DFT-PBEsol run on rock-salt lithium chloride (Fm-3m) finished: Poisson's ratio (Hill average) = 0.224, longitudinal speed of sound in a polycrystal = 5.562 km/s, transverse speed of sound in a polycrystal = 3.316 km/s, elastic Debye temperature = 431.8 K; vs experiment: Poisson's ratio = 0.245 (298 K), longitudinal speed of sound = 5.273 km/s (rock salt, 295 K, Hill average of measured single-crystal constants, ultrasonic pulse), transverse speed of sound = 3.046 km/s (rock salt, 295 K, Hill average of single-crystal constants, ultrasonic pulse), Debye temperature = 422 K (calorimetric, limit T to 0 K)
DFT (LDA) run on bcc molybdenum finished: Poisson's ratio (Hill average) = 0.310, longitudinal speed of sound in a polycrystal = 6.606 km/s, transverse speed of sound in a polycrystal = 3.466 km/s, elastic Debye temperature = 467.4 K; vs experiment: Poisson's ratio = 0.293 (bcc), longitudinal speed of sound = 6485 m/s, or 6.485 km/s (bcc, polycrystal), transverse speed of sound = 3505 m/s (293 K), Debye temperature = 450 K (calorimetric, low-temperature limit)
DFT-PBEsol run on zinc-blende aluminum antimonide, at 2 gigapascals finished: Poisson's ratio (Hill average) = 0.300, longitudinal speed of sound in a polycrystal = 4.814 km/s, transverse speed of sound in a polycrystal = 2.574 km/s, elastic Debye temperature = 280.8 K; vs experiment: AlSb (F-43m) at ambient pressure: Poisson's ratio = 0.268 (isotropic average of measured elastic constants), longitudinal speed of sound = 4.91 km/s, transverse speed of sound = 2.84 km/s, Debye temperature = 292 K
PET-OMAD-S (machine-learned potential) run on rock-salt NaF (Fm-3m) finished: Poisson's ratio (Hill average) = 0.223, longitudinal speed of sound in a polycrystal = 5.621 km/s, transverse speed of sound in a polycrystal = 3.356 km/s, elastic Debye temperature = 475.9 K; vs experiment: Poisson's ratio = 0.236 (NaCl structure, polycrystal, 298 K, Voigt-Reuss-Hill average of single-crystal constants, from single-crystal elastic constants), longitudinal speed of sound = 5.666 km/s (isotropic speed), transverse speed of sound = 3.33 km/s (isotropic speed), Debye temperature = 492 K (NaCl structure, from elastic constants, near 0 K)
DFT-PBEsol run on sodium telluride (Fm-3m) finished: Poisson's ratio (Hill average) = 0.264, longitudinal speed of sound in a polycrystal = 3.418 km/s, transverse speed of sound in a polycrystal = 1.936 km/s, elastic Debye temperature = 202.4 K
DFT-PBEsol run on rock-salt strontium selenide, uniaxial [110] strain of -1.6% finished: Poisson's ratio (Hill average) = 0.239, longitudinal speed of sound in a polycrystal = 4.296 km/s, transverse speed of sound in a polycrystal = 2.515 km/s, elastic Debye temperature = 268.7 K
DFT-PBEsol run on niobium iron antimonide half-Heusler, at 3 gigapascals finished: Poisson's ratio (Hill average) = 0.300, longitudinal speed of sound in a polycrystal = 5.975 km/s, transverse speed of sound in a polycrystal = 3.194 km/s, elastic Debye temperature = 415.1 K; vs experiment: NbFeSb (F-43m) at ambient pressure: Debye temperature = 375 K (polycrystal, calorimetric, C/T vs T² fit below 11 K)
DFT-PBEsol run on zinc-blende cadmium selenide, under biaxial strain of -1% in the (001) plane finished: Poisson's ratio (Hill average) = 0.369, longitudinal speed of sound in a polycrystal = 3.582 km/s, transverse speed of sound in a polycrystal = 1.632 km/s, elastic Debye temperature = 180.4 K; vs experiment: unstrained CdSe (P63mc): Poisson's ratio = 0.37, longitudinal speed of sound = 3.68 km/s (polycrystal, 295 K, ultrasonic pulse-echo), Debye temperature = 181 K; unstrained CdSe (hexagonal, class 6mm, P63mc): transverse speed of sound = 1540 m/s (piezoelectrically stiffened shear mode v4D)
DFT-PBEsol run on PdRuGe (F-43m) finished: Poisson's ratio (Hill average) = 0.372, longitudinal speed of sound in a polycrystal = 5.175 km/s, transverse speed of sound in a polycrystal = 2.336 km/s, elastic Debye temperature = 313.8 K
DFT (LDA) run on NaCl-type potassium hydride finished: Poisson's ratio (Hill average) = 0.211, longitudinal speed of sound in a polycrystal = 4.597 km/s, transverse speed of sound in a polycrystal = 2.783 km/s, elastic Debye temperature = 334.8 K
DFT-PBE run on rock-salt ScAs (Fm-3m) finished: Poisson's ratio (Hill average) = 0.239, longitudinal speed of sound in a polycrystal = 5.733 km/s, transverse speed of sound in a polycrystal = 3.358 km/s, elastic Debye temperature = 404.3 K, Drude plasma energy (mean over directions) = 3.092 eV, resistivity times mean free path, ρλ (mean over directions) = 38.06 10⁻¹⁶ Ω m²
rev-vdW-DF2 run on HfOs (Pm-3m) finished: Poisson's ratio (Hill average) = 0.270, longitudinal speed of sound in a polycrystal = 4.695 km/s, transverse speed of sound in a polycrystal = 2.635 km/s, elastic Debye temperature = 339.3 K
DFT (LDA) run on cubic strontium chloride finished: Poisson's ratio (Hill average) = 0.332, longitudinal speed of sound in a polycrystal = 4.459 km/s, transverse speed of sound in a polycrystal = 2.238 km/s, elastic Debye temperature = 251.7 K; vs experiment: Poisson's ratio = 0.327 (fluorite, 298 K, Hill average of single-crystal constants, Brillouin scattering elastic constants), longitudinal speed of sound = 4.152 km/s (fluorite, 300 K, isotropic Hill average from single-crystal constants, pulse ultrasonic elastic constants), transverse speed of sound = 2.116 km/s (fluorite), Debye temperature = 224 K (fluorite, calorimetric, from low-temperature specific heat)
DFT-PBEsol run on α-calcium finished: Poisson's ratio (Hill average) = 0.305, longitudinal speed of sound in a polycrystal = 4.192 km/s, transverse speed of sound in a polycrystal = 2.219 km/s, elastic Debye temperature = 214.8 K; vs experiment: Poisson's ratio = 0.31 (polycrystal, 295 K), longitudinal speed of sound = 4180 m/s (fcc (A1), 348 K), transverse speed of sound = 2.49 km/s, Debye temperature = 229 K (calorimetric, limit T to 0 K)
PET-OMAD-S (machine-learned potential) run on rock-salt cesium iodide finished: Poisson's ratio (Hill average) = 0.320, longitudinal speed of sound in a polycrystal = 1.914 km/s, transverse speed of sound in a polycrystal = 0.985 km/s, elastic Debye temperature = 86.06 K; vs experiment: CsI (CsCl type, Pm-3m): Poisson's ratio = 0.26, longitudinal speed of sound = 2.225 km/s (286 K, Hill average from single-crystal constants, ultrasonic pulse), transverse speed of sound = 1.276 km/s (286 K, Hill average from single-crystal constants, ultrasonic pulse); CsI (Pm-3m): Debye temperature = 102 K (from measurements near half the Debye temperature)
DFT-PBEsol run on cubic barium fluoride finished: Poisson's ratio (Hill average) = 0.317, longitudinal speed of sound in a polycrystal = 4.384 km/s, transverse speed of sound in a polycrystal = 2.271 km/s, elastic Debye temperature = 282.6 K; vs experiment: Poisson's ratio = 0.31 (cubic, 293 K, polycrystal average from single-crystal data), longitudinal speed of sound = 4.342 km/s (fluorite, 298 K, Hill average, pulse superposition), transverse speed of sound = 2.284 km/s (fluorite, 298 K, Hill average, pulse superposition), Debye temperature = 282 K (cubic)